Simulation summary

Q: What does PET-OMAD-S (machine-learned potential) give for RbGeH3 (space group R3m)?
A: The atomic volume is 17.6 Å³/atom.

Task: estimate the DFT (PBEsol) result for Ni3Ag (space group Pmm2).
Answer: average DOS within approximately ±0.4 eV of the Fermi level 1.496 states/eV per atom, spin polarisation near the Fermi level -58.61 %, maximum zone-centre vibrational frequency of the computational cell 308.3 cm⁻¹ and highest spin magnetic moment among all atomic sites 0.571 μ_B

Task: estimate the DFT-LDA result for AgCu5 (space group P4/mmm).
Answer: atomic volume 11.9 Å³/atom

Q: What does r²SCAN-L give for 1T-PdSe2 (at 15 GPa)?
A: The theoretical bandgap energy is 0.00 eV.
Measurements on PdSe2 (layered pentagonal, Pbca) at ambient pressure find a band gap of 0.49 eV (300 K, photoconductor spectral response).